We ran MACE-MPA-0 (machine-learned potential) on Cr2 Nb1 O8 Ta1 (C222, No. 21) and found that its volume is 12.5 A^3/atom. We ran r2SCAN on As1 Ca2 P5 (Cm, No. 8) and found that its volume is 20.8 A^3/atom. We ran PET-OMat-S (machine-learned potential) on Na4ScNbN4 (P2/m) and found that its volume is 16.5 A^3/atom. We ran PBEsol on Co1 Fe2 Rh1 (Fm-3m, No. 225) and found that its volume is 12.1 A^3/atom. We ran SevenNet-0 (machine-learned potential) on InGa3AsPSb2 (Cm) and found that its volume is 27.4 A^3/atom. We ran PBE on Ga1 In3 Se6 (R3, No. 146) and found that its volume is 25.6 A^3/atom. We ran SevenNet-0 (machine-learned potential) on IrNiCuAl3 (P4mm) (remark: doubtful: it relaxed to a cell whose proportions differ from the given one's by over 8%) and found that its volume is 13.2 A^3/atom. When A15 Ta3Au is calculated with r2SCAN, the volume is 17.7 A^3/atom. Measurements on it find a volume of 17.78 Å³/atom (diffraction).